[LDA] MgY2Ag in P4/mmm (remark: without LO-TO splitting): highest phonon wavenumber at q = 0 (without LO–TO splitting) = 244 cm^-1
[PBEsol] Sc4O in Pm-3m: ΔHf = -1.17 eV/atom
[CHGNet 0.3.0+D3(BJ) (machine-learned potential)] ordered Ga0.25Al0.75N in R3m, rhombohedral, -1% biaxial strain in the (0001) plane: E_strain = 2.526 meV/atom, mean in-plane stress (negative in compression) = -4.054 GPa
[B1WC] Ba2InBiO6 in Fm-3m: atomic volume = 14.8 A^3/atom
[HSE06] K2AcSbSe4 in P2/m, monoclinic, on the lattice of K2AcSbTe4: computed min. direct gap = 1.778 eV
[rVV10] gamma-GeTe in Pnma, orthorhombic, +2% biaxial strain in the (001) plane: atomic volume = 30.0 A^3/atom; vs experiment: unstrained GeTe (Fm-3m): volume 26.81 Å³/atom (diffraction)
[PET-OMat-S (machine-learned potential)] Ag2GeS3 in Cmc2_1, orthorhombic: mean phonon thermal conductivity κph at a temperature of 300 K = 0.388 W/m·K, κl,avg (300 K, no isotope scattering) = 0.390 W/m·K; vs experiment: thermal conductivity 0.26 W/(m K) (polycrystal, 91% dense, 300 K, PPMS thermal transport)
[r²SCAN+rVV10] TiSnTe4 in P3m1, trigonal, on the lattice of ZrSnTe4: average DOS within approximately ±0.2 eV of the Fermi level = 0.433 states/eV per atom
[MACE-MPA-0 (machine-learned potential)] Cr2MoVN4 in P3m1, trigonal (remark: without LO-TO splitting): highest phonon wavenumber at q = 0 (without LO–TO splitting) = 540 cm^-1
[r²SCAN] Ru2CuAl in I4/mmm, tetragonal, on the lattice of Pt2CuAl: softest optical mode frequency at q = 0 (negative if unstable) = 106.1 cm^-1
[LDA] Cs2CdO2 in I4/mmm, tetragonal: atomic volume = 25.3 A^3/atom
[HSE06] Cu2HgSnTe4 in I-42m, +2.25% biaxial strain in the (001) plane: computed min. direct gap = 0.324 eV, E_strain = 5.647 meV/atom, mean in-plane stress (negative in compression) = 1.276 GPa
[r²SCAN] LaAuO3 in Ama2, orthorhombic: mean high-frequency relative permittivity = 5.257, long-wavelength index of refraction (isotropic average) = 2.293
[r²SCAN+SOC] CuScSe2 in I-42d, tetragonal: ΔHf = -1.14 eV/atom
[rVV10] Hf2Pt2Se7Te in P3m1, trigonal, at 2 GPa: softest optical mode frequency at q = 0 (negative if unstable) = 21.79 cm^-1
[PBEsol] Pb5SeTe4 in R-3m (remark: doubtful): effective mass of electrons = 0.12 m_0